When CaF2-type CoSi$_{2}$ (at a pressure of 15 GPa) is calculated with r2SCAN, the electron-phonon coupling constant λ is 0.348 and the electron MFP at 300 K is 13.19 nm.
When wurtzite ZnTe (P63mc) is calculated with rSCAN (remark: doubtful: it includes the strain energy of another functional's geometry), the formation energy per atom is -0.55 eV/atom. In the lab, ZnTe (zincblende (B3), F-43m) shows a formation enthalpy of -120 kJ/mol (298 K).
When galena (PbS) (Fm$\bar{3}$m, cubic) (at a pressure of 1 GPa) is calculated with PBEsol, the G$_{H}$ is 34.09 GPa, the E$_{VRH}$ is 86.97 GPa, the C$_{11}$ is 160.1 GPa, the C$_{12}$ is 16.73 GPa, the C$_{44}$ is 19.67 GPa and the isotropic Poisson ratio (VRH) is 0.275. Experimentally, PbS (Fm-3m) at ambient pressure has a Young's modulus of 68.95 GPa (polycrystal, PECS sintered, resonant ultrasound spectroscopy) and a Poisson's ratio of 0.27 (polycrystal). Experimentally, PbS (cubic, Fm-3m) at ambient pressure has a shear modulus of 33 GPa (polycrystal, 293 K), a C12 of 29.8 GPa and a C44 of 24.8 GPa. Experimentally, PbS (galena, Fm-3m) at ambient pressure has a C11 of 127 GPa (single crystal, 298 K).
We ran r2SCAN on TaNbAg2 (P4/mmm) and found that its formation energy per atom is 0.35 eV/atom.
When SiGe (P$\bar{6}$m2, hexagonal) (+1.2% equibiaxial strain in (0001)) is calculated with PBEsol, the transverse elastic wave velocity in the polycrystal is 3.769 km/s and the elastic Debye temperature θ$_{D}$ is 444.7 K.
When InBPSb (R3m) (+1.5% biaxial strain in the (0001) plane) is calculated with PBEsol, the computed lowest direct band-gap energy E$_{dir}$ is 0.515 eV.
We ran PBEsol on perovskite KTaO$_{3}$ (+1% equibiaxial strain in (001)) and found that its mean atomic volume is 12.9 A^3/atom. Experimentally, unstrained KTaO3 (Pm-3m) has a volume of 12.69 Å³/atom (298 K, diffraction).
When NiAl$_{3}$ (P$\bar{6}$m2, hexagonal) is calculated with PBEsol (remark: doubtful), the average electron speed at the Fermi level is 5.794 10⁵ m/s.
When KNa$_{3}$Br$_{4}$ (Pm$\bar{3}$m, cubic) is calculated with PW91 (remark: doubtful: it includes the strain energy of another functional's geometry), the mixing energy relative to NaBr and KBr in the Fm$\bar{3}$m structure is 31.52 meV atom⁻¹.
We ran r2SCAN on NaCl-type HfC and found that its electron-phonon coupling constant λ is 0.190 and its electron MFP at 300 K is 24.57 nm.
We ran r2SCAN on TiTaCN (P4/mmm, tetragonal) (in the unit cell of TiHfCN) and found that its computed bandgap energy is 0.00 eV.
We ran HSE06@PBE on AlSb ([111] axis strained uniaxially by +1.5%) and found that its computed bandgap energy is 1.67 eV. As measured, unstrained AlSb (F-43m) has a band gap of 1.65 eV (indirect).